DFT results

In experiments on undoped ZnSe (wurtzite, P63mc), the band gap is 2.8 eV (0 K, direct). At the DFT-PBE level, Cu substituting for Zn in wurtzite ZnSe (space group P63mc) (under +2% of biaxial strain in the (0001) plane, 16.7% Cu) shows a theoretical largest energy gap near the Fermi level of 1.030 eV and a theoretical HOMO-LUMO energy gap ΔE$_{HL}$ of 0.000 eV.
At the DFT-HSE06 level, a neutral Al vacancy (site 2 of 4) in GaAl4As4Sb (space group Cm) (30-atom cell) shows a theoretical largest energy gap near the Fermi level of 0.587 eV, a theoretical HOMO-LUMO energy gap ΔE$_{HL}$ of 0.000 eV, a cell spin magnetic moment of 0.998 Bohr magnetons and a maximum site-projected spin moment of 0.085 Bohr magnetons.
According to DFT-PBE, F$_3$Rh (space group R$\bar{3}$c) has a theoretical largest energy gap near the Fermi level of 0.768 eV and a theoretical HOMO-LUMO energy gap ΔE$_{HL}$ of 0.768 eV.
At the DFT-HSE06 level, MoO$_6$W (space group P4cc) shows a theoretical largest energy gap near the Fermi level of 1.794 eV and a theoretical HOMO-LUMO energy gap ΔE$_{HL}$ of 1.794 eV.
At the DFT-PBE level, a substitutional sulfur impurity at the arsenic site (SAs) in AsGa$_2$In$_2$P$_3$ (space group Cmm2) (substituted fraction x = 1/4) shows a theoretical largest energy gap near the Fermi level of 0.345 eV and a theoretical HOMO-LUMO energy gap ΔE$_{HL}$ of 0.000 eV.
Experiment gives S2Sr (C2/c) a band gap of 2.47 eV (nanostructure, diffuse reflectance). At the DFT-HSE06 level, a substitutional bromine impurity at the sulfur site (BrS) in S$_2$Sr (space group I4/mcm) (substituted fraction x = 1/16) (remark: doubtful: a missing or small moment may come from starting with too little spin, or none) shows a theoretical largest energy gap near the Fermi level of 1.400 eV, a theoretical HOMO-LUMO energy gap ΔE$_{HL}$ of 0.000 eV, a cell spin magnetic moment of 0.000 Bohr magnetons and a maximum site-projected spin moment of 0.000 Bohr magnetons.
Experimentally, AlN (2H, P63mc) has a band gap of 6.2 eV (300 K). At the DFT-HSE06 level, AlN (space group Fm$\bar{3}$m) shows a theoretical largest energy gap near the Fermi level of 5.796 eV and a theoretical HOMO-LUMO energy gap ΔE$_{HL}$ of 5.796 eV.
As measured, undoped AlP (zinc blende, F-43m) has a band gap of 2.43 eV (298 K). At the revPBE level, a neutral vacancy on the phosphorus sublattice (VP) in zinc-blende AlP (simulation box of 54 atoms) (remark: doubtful: the moment doesn't fit the electron count, so bands are partly filled on this k-mesh) shows a theoretical largest energy gap near the Fermi level of 1.161 eV and a theoretical HOMO-LUMO energy gap ΔE$_{HL}$ of 0.000 eV.